Computed values

Li8HfO6 (space group R-3); DFT (PBE); static k value: 14
Al3P2As (space group P3m1), -2.4% biaxial strain in the (0001) plane, other dimensions held; DFT (PBEsol); static k value: 11
B2 potassium bromide, at p = 4 GPa; DFT (LDA); static k value: 6 [lab value: KBr (Fm-3m) at ambient pressure: static permittivity = 4.88 (300 K)]
HfSnO4 (space group Cmmm); DFT (PBEsol); static k value: 17
zinc-blende aluminium phosphide (space group F-43m); r²SCAN+D3(BJ)-ATM; static k value: 9 [lab value: static permittivity = 10.2 (approximate value)]
Ga4P3As (space group Amm2); DFT (r2SCAN); static k value: 12
LaYO3 (space group P3m1), at 2.5 GPa; DFT (PBEsol); static k value: 21 [lab value: LaYO3 (Pnma): static permittivity = 29 (film, La2O3 and Y2O3 combined 1:1)]
2H-WSSe, (0001) biaxial strain, ε_∥ = +2%, ε_⊥ = 0; PBE+D3(BJ); static k value: 13
Al1 Ga2 N6 Sc3 (space group Cm), (100) biaxial strain, ε = +0.8%; DFT (PBE); static k value: 14
rock-salt lithium hydride, (001) biaxial strain, ε = +2%; DFT (PBEsol); static k value: 15 [lab value: unstrained LiH (Fm-3m): static permittivity = 12.9 (298 K, 7Li isotope)]
Al1 Ga2 P3 (space group I-4m2), at p = 2 GPa; DFT (PBE); static k value: 12
6H-silicon carbide, input structure in space group P63mc; DFT (PBE); static k value: 10 [lab value: static permittivity = 10 (6H, 300 K)]
LaLuO3 (space group P3m1); DFT (PBEsol); static k value: 21 [lab value: LaLuO3 (perovskite, Pnma): static permittivity = 22 (single crystal)]
rutile stannic oxide; DFT (PBEsol) (remark: doubtful); static k value: 12 [lab value: static permittivity = 9 (ceramic)]
O6 Pb2 Sc1 Ta1 (space group Amm2); DFT (PBEsol); static k value: 52 [lab value: PbSc0.5Ta0.5O3 (alloy): static permittivity = 2000 (ceramic, 313 K, at 1 kHz, under 4 V/um bias)]
ScN (space group F-43m), on the lattice of GaN; DFT (r2SCAN); static k value: 11 [lab value: ScN (Fm-3m): static permittivity = 29.5 (film, spectroscopic ellipsometry)]
ordered Mg0.75Zn0.25O (space group Pmm2), (010) biaxial strain, ε = -1.5%; DFT (PBEsol); static k value: 10
macedonite (PTO); DFT (PBEsol) (remark: doubtful); static k value: 78 [lab value: static permittivity = 200 (tetragonal perovskite, 298 K)]
Cd2SSe (space group P3m1), -1.2% biaxial strain in the (0001) plane; DFT (PBE) (remark: doubtful); static k value: 11
Al1 As2 Ga2 P1 (space group P3m1); DFT (PBE) (remark: doubtful); static k value: 14
HfO2 (space group P42/nmc); DFT (PBE); static k value: 135 [lab value: HfO2 (phase not stated): static permittivity = 25 (298 K)]
ordered Mg0.5Zn0.5O (space group P3m1), -1% [1-100] uniaxial strain; DFT (PBE); static k value: 8
F1 H2 La1 (space group P6/mmm); DFT (PBEsol) (remark: doubtful); static k value: 15
rock-salt AgCl (space group Fm-3m), +1% biaxial strain in the (001) plane; DFT (LDA); static k value: 12 [lab value: unstrained AgCl (Fm-3m): static permittivity = 11.15 (295 K)]